DFT results

With HSE06, we obtain for Y3AlO6 in #36 a calculated minimum direct band gap of 6.22 eV and a calculated energy gap including spin-orbit interaction of 6.07 eV. With HSE06, we obtain for Ag3NbSe4 in #215 a calculated minimum direct band gap of 2.57 eV and a calculated energy gap including spin-orbit interaction of 2.14 eV. With r2SCAN, we obtain for LuV31C31H in #12 a mean atomic volume of 9 A^3/atom. Calculations on Nd2Te3O12 in #15 with r2SCAN yield a shear modulus G of 44 GPa and a Young's modulus of elasticity of 114 GPa. Calculations on Mg3Sc2GeS4 in #8 with HSEsol yield a net magnetization of 0.0 μB/atom. With r²SCAN+U, we obtain for Ni7Ga2O10 in #1 a bulk modulus of 196 GPa. Calculations on In15IrMo8O48 in Cmm2 with r²SCANh yield a formation enthalpy of -1.8 eV atom⁻¹. With a Pourbaix diagram (r²SCAN, with tabulated energies of ions and oxides), we obtain for Mg4Rh7As6 in #229 (pH: 7) an aqueous decomposition free energy ΔG_pbx at 0 V and pH 7 of 0.71 eV atom⁻¹, a proportion of atoms other than O and H forming aqueous or gaseous species at 0 V and pH 7 of 24 % and a V(O-containing solid products)/V(parent) at pH 7, E = 0 V of 0.0. Calculations on ScNi4Si in Cccm with r2SCAN yield a crystal density of 6.81 g/cm^3, an energy above the convex hull of competing phases of 34 meV/atom, a cohesive energy E_c of 5.10 eV atom⁻¹ and a density of states at the Fermi level of 0.75 per eV per atom. With r2SCAN, we obtain for Ni3Ga2Al(10-10) in #191 (no spin) an E_surf of 1.8 J/m2. With r²SCAN+rVV10, we obtain for AgHg3InTeS4 in P1 a net magnetization of 0.0 μB/atom. With r²SCAN+U, we obtain for FeGeO3 in #1 a calculated E_gap of 2.0 eV. With r²SCAN+U, we obtain for MgNi4O8 in #166 a mean atomic volume of 10 A^3/atom. With r2SCAN, we obtain for the (109) surface of Sr3Al10Si2 in I4/mmm an E_surf of 0.8 J/m2. With r2SCAN, we obtain for the (10-14) surface of SrCu2Al in R-3m a vacuum work function of 3.2 eV. Calculations on KRuIr3As4 in #28 with r2SCAN yield a net magnetization of 0.0 μB/atom.